DFT results

SevenNet-0 (machine-learned potential) predicts that OsCdF6 [No. 148] has a mean atomic volume of 15.4 Å^3/atom.
r2SCAN meta-GGA predicts that Sc2Te3 [Fddd] (at 2 GPa) has a mean atomic volume of 29.0 Å^3/atom. As measured, Sc2Te3 (Fddd) at ambient pressure has a volume of 29.41 Å³/atom (298 K, diffraction).